Formula  Space group  System  observed  Theory  Remark  Result
VTiCN  R3m  at 7.5 GPa  -  r²SCAN  -  density of states within about 0.2 eV of the Fermi energy 0.397 states/eV per atom; mean magnitude of the group velocity on the Fermi surface 4.500 10⁵ m/s
PdNi3Si4  Amm2  -1% biaxial strain in the (100) plane  -  r²SCAN  -  ρ(300 K) 12.2 uOhm cm
Al2C  P6_3/mmc  -  -  mBEEF  -  density of states within about 0.2 eV of the Fermi energy 0.048 states/eV per atom
Sc2InGaN4  P2/m  +2.4% biaxial strain in the (001) plane, other dimensions held  -  DFT-LDA  -  theoretical minimum direct band gap 1.697 eV
MgCdSnS3  P3m1  +0.5% biaxial strain in the (11-20) plane  -  HSE  -  theoretical energy band gap 1.24 eV
GaN  R3m  -  GaN (wurtzite, P63mc): density = 6.15 g/cm³ (300 K)  r²SCAN  -  unit cell dimension a 3.181 angstrom; unit-cell edge length c 38.92 angstrom; D_calc 6.113 g cm⁻³; mean nearest-neighbour (NN) spacing 1.947 angstrom; smallest first-neighbour distance of gallium 1.946 angstrom; maximum distance from Ga to its first-shell neighbors 1.951 angstrom
m-GaTe  -  +4.5% uniaxial strain along [010]  unstrained GaTe (monoclinic, C2/m): band gap = 1.8 eV (direct)  HSEsol  -  theoretical energy band gap 1.16 eV
Pb2SiO4  I4/mmm  -  -  MACE-MPA-0 (machine-learned potential)  doubtful: the cell is unstable against strain in DFT  isotropic shear modulus μ (Hill approximation) 25.75 GPa; isotropic Young's modulus in the Voigt–Reuss–Hill (VRH) scheme 69.62 GPa; elastic modulus C11 143.2 GPa; elastic modulus C12 78.45 GPa; elastic modulus C13 49.07 GPa; elastic modulus C33 93.75 GPa
Zn6TiO8  Fm-3m  -  -  r²SCAN  -  D_calc 6.091 g cm⁻³; mean nearest-neighbour (NN) spacing 2.054 angstrom; unit cell dimension a 8.525 angstrom; mean distance d_avg of the 6 nearest atoms from the Ti site 1.965 angstrom
Rh3AgGa2  P2/m  -  -  r2SCAN+SOC  -  density of states within about 0.2 eV of the Fermi energy 0.517 states/eV per atom
MgInGaTe4  I-4  -  -  r²SCAN  -  theoretical minimum direct band gap 1.808 eV
Nb2Ru  P4/mmm  -  -  r²SCAN  -  theoretical energy band gap 0.00 eV
La2ScAlO6  R-3  -  -  DFT-LDA  -  theoretical minimum direct band gap 4.278 eV
Sr2PtAl  R3m  -  -  GGA-PBEsol  -  density of states within about 0.2 eV of the Fermi energy 0.827 states/eV per atom; mean magnitude of the group velocity on the Fermi surface 4.082 10⁵ m/s
ordered Zr0.5Ti0.5Zn2  F-43m  -  -  HSE12s  -  net magnetization 0.45 Bohr magnetons per atom
ordered SrS0.5Te0.5  R-3m  -  -  PET-OMAD-S (machine-learned potential)  -  elastic modulus C44 35.49 GPa; polycrystalline Poisson's ratio ν (Hill average) 0.248; vL (polycrystal) 4.237 km/s; aggregate shear-wave velocity VS 2.454 km/s; Debye characteristic temperature from elastic data 258.1 K
SrRu2SiAs  I4mm  -  -  HSE  -  theoretical energy band gap 0.00 eV
Al7As6Sb  R3m  -  -  r²SCAN  -  average volume per atom 23.8 A^3/atom
MgMoCu2  P4/mmm  -  -  r²SCAN  -  density of states within about 0.2 eV of the Fermi energy 0.426 states/eV per atom; mean magnitude of the group velocity on the Fermi surface 5.731 10⁵ m/s; isotropic shear modulus μ (Hill approximation) 61.22 GPa; isotropic Young's modulus in the Voigt–Reuss–Hill (VRH) scheme 158.9 GPa; elastic modulus C11 210.7 GPa; elastic modulus C12 83.09 GPa
CdZn3Se3Te  Pmm2  -  -  GGA-PBEsol  -  hole effective mass (harmonic mean over directions) 0.185 mₑ; isotropic shear modulus μ (Hill approximation) 23.30 GPa; isotropic Young's modulus in the Voigt–Reuss–Hill (VRH) scheme 61.57 GPa; polycrystalline Poisson's ratio ν (Hill average) 0.321; vL (polycrystal) 3.986 km/s
ZnAlB4  Immm  -  -  GGA-PBEsol  without LO-TO splitting  highest-frequency Γ mode without LO–TO splitting 927 cm^-1
Ba2AgCuTe2F2  P-4m2  -  -  r²SCAN  -  average high-frequency dielectric constant 5.885; long-wavelength refractive index n∞ averaged over polarisation directions 2.426
Al4CoNi  P2/m  -  -  PET-OMat-S (machine-learned potential)  -  maximum zone-centre phonon frequency ω_max of the modelled cell 442.7 cm^-1
Sc2InAl3N6  P-3m1  -  -  GGA-PBEsol  -  long-wavelength refractive index n∞ averaged over polarisation directions 2.792
SnO2  I4/m  -  SnO2 (P42/mnm): volume = 11.91 Å³/atom (diffraction)  SevenNet-0+D3(BJ) (machine-learned potential)  -  average volume per atom 15.4 A^3/atom
YAl2GaN4  Pmm2  -  -  r²SCAN  -  electron effective mass m* 0.57 mₑ
KLi2SbS4  I-42m  +1.5% shear strain between [110] and [001]  -  HISS  -  theoretical energy band gap 3.78 eV
Ta3Pd  Pm-3n  -  -  GGA-PBEsol  -  polycrystalline Poisson's ratio ν (Hill average) 0.318; vL (polycrystal) 4.670 km/s; aggregate shear-wave velocity VS 2.414 km/s; Debye characteristic temperature from elastic data 313.4 K
In2Al2PSb3  R3m  -1% biaxial strain in the (0001) plane  -  GGA-PBEsol  -  average volume per atom 29.0 A^3/atom
V5Fe  P4/mmm  on the lattice of Ta5Fe  -  MACE-MPA-0 (machine-learned potential)  without LO-TO splitting  highest-frequency Γ mode without LO–TO splitting 137 cm^-1
Be3CdSe2Te2  C2  -  -  DFT-LDA  doubtful: it includes the strain energy of another functional's geometry  E_mix (ref. Be2SeTe and Cd2SeTe, both I-42d) 37.86 meV/atom
N2O  Pnma  -  -  HSE06+D3(BJ)  -  theoretical minimum direct band gap 7.883 eV